Simulation summary

We ran DFT-r2SCAN on La2GaMoO6 in P21/c and found that its mean atomic volume is 12.6 Å³/atom.
We ran DFT-r2SCAN on AgCa2LaSe4 in No. 139 and found that its density is 5.02 g cm⁻³, its E_compound − E_competing phases is 52 meV atom⁻¹ and its cohesive energy E_c is 4.51 eV per atom.
When LiFeO2 (tetragonal, I41/amd) is measured, the ordered moment is 4.5 μB (for Fe, 77 K). We ran DFT-r2SCAN on lithium iron(III) oxide in No. 58 and found that its largest local moment is 3.80 μ_B, its μ_0M is 0.00 T and its energy by which FM order is favored over the best competing order is -282 meV per magnetic atom.
We ran DFT-PBE on Cl4MnRb in No. 148 and found that its mean atomic volume is 29.8 Å³/atom.
We ran DFT-r2SCAN on NpIr2Si2 in P4/nmm and found that its magnetic moment per atom is 0.00 μB/atom.
We ran r²SCAN+U on Li2NiAlO4 in C2/c and found that its density is 4.18 g cm⁻³ and its E_compound − E_competing phases is 3 meV atom⁻¹.
We ran r²SCAN+rVV10 on K2AgTeI in R-3m and found that its mean atomic volume is 35.7 Å³/atom.
When AuIO4 in No. 15 is calculated with DFT-PBE, the mean atomic volume is 15.2 Å³/atom.
We ran r²SCAN+rVV10 on BPtTe3 in No. 148 and found that its density is 8.11 g cm⁻³, its E_compound − E_competing phases is 32 meV atom⁻¹ and its cohesive energy E_c is 4.21 eV per atom.
When LuCmO3 in No. 148 is calculated with DFT-r2SCAN, the mean atomic volume is 14.8 Å³/atom.
Measurements on Li2GeO3 (Cmc21) find a volume of 10.66 Å³/atom (diffraction). We ran a learned potential, on a structure that the potential relaxed and DFT didn't on lithium metagermanate in No. 71 and found that its volume after relaxation with a machine-learning interatomic potential instead of DFT is 7.96 Å³/atom, its MLIP formation energy (MLIP-relaxed structure, no DFT relaxation) is -2.205 eV per atom and its MLP-predicted formation energy with respect to competing phases for a structure relaxed by the MLP only, without DFT is 72 meV atom⁻¹.
We ran DFT-PBEsol on LaPt2Si2 in No. 129 and found that its density is 10.86 g cm⁻³ and its DOS at the Fermi level is 0.55 per eV per atom.